formula, space group, system, experimental value, theory, remark, calculated minimum direct energy gap [eV]
potassium mercury oxide (K2HgO2), I4/mmm, -, -, GLLB-SC, -, 4.718
calcium gallium tin hydride (CaGaSnH), P3m1, -, -, DFT (LDA), -, 0.817
AlBP2, P-4m2, -, -, HSE06@PBE, -, 1.463
α-CuGaO2, -, -, "CuGaO2 (Pna21): optical gap = 1.47 eV (at an unstated temperature, by diffuse reflectance, on a powder)", HSE03, -, 3.517
zircon-type LuVO4, I41/amd, -, band gap = 3.8 eV (single crystal), hybrid DFT (HSE06), -, 4.452
rock salt MgO, -, biaxially strained by -1.5% in the (001) plane, unstrained MgO (Fm-3m): band gap = 7.8 eV, GW (G₀W₀@PBE), -, 7.361
beta-AgI, P63mc, at 1 GPa, "AgI (wurtzite, P63mc) at ambient pressure: band gap = 2.8 eV (300 K)", PBE0, -, 2.719
calcite-type AlBO3, R-3c, -, -, DFT (LDA), -, 5.905
pyrite FeS2, Pa-3, -, -, HSEsol, -, 1.792
SrGaSiH, P3m1, keeping the BaGaSiH lattice, -, PBEsol+D3, -, 0.758
tetragonal perovskite PbTiO3, -, 5 GPa, -, GW (G₀W₀@PBE), -, 3.476
cubic K3Bi, Fm-3m, -, -, DFT (r2SCAN), doubtful, 0.732
HP3-SiS2, -, "-4.5% equibiaxial strain in (001), other strain components zero", -, HSE06@PBE, -, 3.486
calcium zinc nitride (Ca2ZnN2), I4/mmm, biaxially strained by -0.8% in the (001) plane, "unstrained Ca2ZnN2 (crystalline Ca2ZnN2, I4/mmm): smallest direct gap = 1.9 eV (powder)", GLLB-SC, -, 2.457
rock salt TlBr, Fm-3m, -, TlBr (Pm-3m): smallest direct gap = 3.05 eV (optical), DFT-PBEsol, -, 1.823
zinc-blende AlAs, F-43m, -1% uniaxial strain along [001], unstrained AlAs (F-43m): smallest direct gap = 3.0 eV (300 K), GW (G₀W₀@PBE), -, 2.945